Calculated properties

crystal, space group, system, theory, result, experiment
La2RhAs2, P63/mmc, "(11-20) surface, 8.5 Å film", HSE, computed band gap 0.00 eV, -
Hf2Ni2Si3, P21/m, "neutral Ni interstitial, 28-atom cell", r²SCAN, density of states within about 0.4 eV of the Fermi energy 0.372 states/eV per atom, -
MnV₁₀, C2/m, "(100) slab, 20.6 Å thick film", GGA-PBEsol, γ_surf 3.05 J/m^2, -
InS, R3̄m, -, MACE-MPA-0+D3(BJ) (machine-learned potential), volume per atom 27.1 Å³/atom, InS (Pnnm): volume 23.29 Å³/atom (diffraction)